DFT results

With SevenNet-l3i5 (machine-learned potential), we obtain for SiGe (R-3m) a volume of 21.9 Å³ per atom. Calculations on InGaSb<sub>2</sub>(11-20) surface (P3m1) (8.9-Å-thick slab) with LDA yield a calculated smallest direct gap of 1.178 eV. In the lab, bulk Ga0.5In0.5Sb (alloy, F-43m) shows a band gap of 0.43 eV. With PBEsol, we obtain for NaMgAs(001) surface (P4/nmm) (14.4-Å-thick slab) an electron affinity of 2.06 eV. Calculations on the (110) surface of In2Si2O7 (C2/m) (5.1 Å film) with LDA yield a mean distance to the nearest neighbour of 1.713 Å, a distance between the film's outermost nuclei of 4.161 Å and a shortest distance between two atoms of 1.629 Å. With rev-vdW-DF2, we obtain for an atomically thin sheet of Ge<sub>2</sub>SSe (Pmc2<sub>1</sub>) (N = 3 layers) a calculated band gap of 0.96 eV. When bulk Ge2SSe (alloy, Pnma) is measured, the band gap is 1.38 eV (polarised absorption and photoreflectance). With r²SCAN, we obtain for Bi substituting for Ge (site 5 of 5) in SiGe<sub>5</sub>N<sub>8</sub> (Pm) (1 of 10 replaced) (remark: doubtful: the moment doesn't fit the electron count, so bands are partly filled on this k-mesh) a calculated widest gap near the Fermi level of 0.840 eV and a calculated gap between filled and empty levels of 0.000 eV. Calculations on an atomically thin sheet of bismuth telluroiodide (P3m1) (N = 3 layers) with PBE+D3(BJ) yield a cleavage energy of 0.34 J/m². Calculations on hafnium silicate (Pmmm) with MACE-MPA-0 (machine-learned potential) yield a formation energy of -2.99 eV per atom. Measurements on HfSiO4 (I41/amd) find a formation enthalpy of -2050 kJ/mol (powder, 298 K, drop solution calorimetry). Calculations on GeSi<sub>4</sub>C<sub>5</sub> (I-4m2) with PBEsol yield a calculated widest gap near the Fermi level of 1.449 eV and a calculated gap between filled and empty levels of 1.449 eV. Calculations on KH<sub>2</sub>P (P2<sub>1</sub>/m) with PBE yield a density of 1.419 g/cm³, a mean distance to the nearest neighbour of 1.821 Å, a lattice constant a of 5.426 Å, a lattice constant b of 4.376 Å, a lattice constant c of 7.120 Å and a β of the conventional cell of 94.02 °. With PBEsol, we obtain for Sn<sub>2</sub>GeSeTe<sub>2</sub>(11-20) surface (P3m1) (6.5-Å-thick slab) an ionization potential of 4.71 eV. Calculations on a neutral O vacancy (5-fold site) in LaYAl<sub>2</sub>O<sub>6</sub> (R32) (40 atoms/cell) with HSE06@PBE yield a calculated widest gap near the Fermi level of 3.133 eV and a calculated gap between filled and empty levels of 2.825 eV. Calculations on lutetium(0001) surface (P6<sub>3</sub>/mmc) (16.1-Å-thick slab) with r²SCAN+D3(BJ) yield a work function of 3.52 eV. Experimentally, Lu (P63/mmc) has a work function of 3.3 eV (experimental value quoted from Michaelson's 1977 compilation). Calculations on an atomically thin sheet of MoReS<sub>4</sub> (Pmma) (1L) with PBE+D3(BJ) yield a work function of 4.47 eV. Calculations on tungsten(111) surface (7.3-Å-thick slab) with PBEsol yield a mean distance to the nearest neighbour of 2.584 Å, a distance between the film's outermost nuclei of 5.878 Å and a shortest distance between two atoms of 2.513 Å. Calculations on a neutral Si self-interstitial in β-silicon nitride (P6<sub>3</sub>/m) (supercell of 28 atoms, under silicon-rich conditions) with LDA (remark: doubtful: it includes the strain energy of another functional's geometry) yield a formation energy of 5.94 eV.